DFT results

[HSE06] ScAlN2 (Pmc21): computed smallest direct gap = 3.305 eV
[r2SCANh] InGa5As6 (P3m1): computed smallest direct gap = 0.954 eV
[HSE06] MgGeSe2 (P63mc), lattice parameters set to MgGeS2 values: computed smallest direct gap = 2.614 eV
[HSE06] SrCuSeF (P4/nmm), -1% uniaxial strain along [110]: computed smallest direct gap = 2.426 eV, energy relative to the unstrained cell = 0.377 meV/atom, uniaxial stress, positive in tension = -0.659 GPa [measured: SrCuSeF (P4/nmm): band gap 2.8 eV (film, UV-vis-NIR optical transmission)]